Eu2SeS3 in No. 44 by PBEsol -> volume 23.3 Å³ per atom
Au3Sn2Bi in No. 11 by PBEsol -> volume 23.3 Å³ per atom
CaC6 in No. 166 by PET-MAD-S 1.6 (machine-learned potential) -> volume 10.6 Å³ per atom
Mn3Co in No. 139 by MACE-MPA-0 (machine-learned potential) -> volume 10.9 Å³ per atom
W3IrPtAl3 in No. 143 by PET-OMAD-S (machine-learned potential) -> volume 14.9 Å³ per atom
Sc4HfCu5 in P4/mmm by r2SCAN -> volume 16.9 Å³ per atom
Ti6TeSe in Pm-3 by PET-OMat-S (machine-learned potential) -> volume 16.8 Å³ per atom
Cs3RbAg2PAs in No. 6 by MACE-MPA-0 (machine-learned potential) -> volume 35.7 Å³ per atom
TaMoC2 in No. 123 by PBEsol -> volume 10.5 Å³ per atom
LiMg3W2Pd18 in I4mm by HISS -> volume 15.0 Å³ per atom
La3SmN4 in No. 221 by PBEsol -> volume 17.5 Å³ per atom
Cs3TaO4 in No. 121 by MACE-MPA-0 (machine-learned potential) -> volume 28.1 Å³ per atom
CaPtZnAl2 in No. 107 by SevenNet-l3i5 (machine-learned potential) -> volume 19.6 Å³ per atom
monoclinic GeO2 in P21/c by HSE06 -> volume 9.1 Å³ per atom; vs experiment: GeO2 (P42/mnm): volume = 9.26 Å³/atom (diffraction)
NbV3O10 in No. 6 by PET-OMAD-S+D3(BJ) (machine-learned potential) -> volume 12.4 Å³ per atom
orthorhombic TiNiSi by r2SCAN -> volume 13.0 Å³ per atom; vs experiment: volume = 13.19 Å³/atom (diffraction)